Q: What does PET-MAD-S 1.6+D3(BJ) (machine-learned potential) give for HgZnSTe (I212121) (+1.5% uniaxial strain along [001])?
A: The average volume per atom is 26 Å^3/atom.

Q: What does DFT (PBEsol) give for CsKLi2Te2 (P-3m1)?
A: The average volume per atom is 32 Å^3/atom.

Q: What does CHGNet 0.3.0+D3(BJ) (machine-learned potential) give for beta-V₂O₅ (P2₁/m)?
A: The average volume per atom is 11 Å^3/atom.
Experimentally, V2O5 (Pmmn) has a volume of 12.80 Å³/atom (292 K, diffraction).

Q: What does DFT (LDA) give for MgCd₅S₂Te₄ (P3m1) (under an applied pressure of 1.5 GPa)?
A: The average volume per atom is 28 Å^3/atom.

Task: estimate the hybrid DFT (HSE06) result for Zr4PdPt (P4/mmm).
Answer: average volume per atom 20 Å^3/atom

Q: What does OFR2 give for Ba₂Zn (I4/mmm)?
A: The average volume per atom is 41 Å^3/atom.

Q: What does DFT (r2SCAN) give for TaRhNi2 (I4/mmm)?
A: The average volume per atom is 13 Å^3/atom.

Q: What does PET-OMat-S (machine-learned potential) give for Ni₃Rh (Pm3̄m)?
A: The average volume per atom is 12 Å^3/atom.

Task: estimate the DFT (LDA) result for YScO4 (Cm).
Answer: average volume per atom 11 Å^3/atom

Task: estimate the TM result for ZrTaSi₂ (Pmc2₁).
Answer: average volume per atom 16 Å^3/atom

Q: What does DFT (LDA) give for hexagonal close-packed Ba (initial space group Cmcm)?
A: The average volume per atom is 54 Å^3/atom.
In the lab, Ba (Im-3m) shows a volume of 63.44 Å³/atom (300 K, diffraction).

Q: What does DFT (r2SCAN) give for LaAg2Al2 (I4/mmm) (-0.75% biaxial strain in the (110) plane)?
A: The average volume per atom is 21 Å^3/atom.

Q: What does DFT (PBEsol) give for Cr2Mn (Cmcm) (+1.6% biaxial strain in the (010) plane)?
A: The average volume per atom is 11 Å^3/atom.

Task: estimate the SG4 result for Ga₃AlP₂Bi₂ (R3m).
Answer: average volume per atom 25 Å^3/atom

Task: estimate the r2SCAN+rVV10+SOC result for NbF₄ (I4/mmm).
Answer: average volume per atom 13 Å^3/atom

Task: estimate the AM05 result for Al5PAsSb3 (R3m).
Answer: average volume per atom 26 Å^3/atom

Q: What does hybrid DFT (HSE06) give for YSc₂ (R3̄m)?
A: The average volume per atom is 28 Å^3/atom.

Q: What does PET-OMAD-S (machine-learned potential) give for LaRhGa₅ (P4/mmm)?
A: The average volume per atom is 19 Å^3/atom.

Q: What does DFT (r2SCAN) give for AgBi₃S₆ (P1̄)?
A: The average volume per atom is 25 Å^3/atom.

Task: estimate the hybrid DFT (HSE06) result for AlSc₂Hf (P4/mmm).
Answer: average volume per atom 22 Å^3/atom

Q: What does DFT (r2SCAN) give for MgBe₃O₄ (P6₃mc)?
A: The average volume per atom is 8 Å^3/atom.

Q: What does DFT (r2SCAN) give for ZrWN (P31m)?
A: The average volume per atom is 14 Å^3/atom.

Q: What does DFT (r2SCAN) give for Ru₂Rh₄In₅Ga (I4mm) (uniaxial strain ε = +1% along [110])?
A: The average volume per atom is 16 Å^3/atom.

Task: estimate the r2SCAN+D3(BJ) result for PoSe₂ (C2/m).
Answer: average volume per atom 29 Å^3/atom

Q: What does DFT (r2SCAN) give for K₄GaI₅ (I4)?
A: The average volume per atom is 43 Å^3/atom.

Task: estimate the HSE06+D3(BJ) result for PtPdSe₄ (C2/m) (under biaxial strain of -0.75% in the (100) plane).
Answer: average volume per atom 19 Å^3/atom

Q: What does rVV10 give for SnMo₃Se₂Te₆ (P3m1)?
A: The average volume per atom is 27 Å^3/atom.

Q: What does HSEsol give for Nd₂AuZnSi₂ (P6̄m2)?
A: The average volume per atom is 22 Å^3/atom.

Q: What does AM05 give for Zn₃HgSSeTe₂ (Cm)?
A: The average volume per atom is 26 Å^3/atom.

Q: What does DFT (PBEsol) give for NaCd₂InSe₂S₂ (Fmm2)?
A: The average volume per atom is 27 Å^3/atom.

Q: What does GFN1-xTB (tight binding) give for ordered WS₁.₂₅Se₀.₇₅ (P3m1) (under an applied pressure of 1.5 GPa)?
A: The average volume per atom is 17 Å^3/atom.

Q: What does SevenNet-0 (machine-learned potential) give for TiNi₂ (Cmcm)?
A: The average volume per atom is 12 Å^3/atom.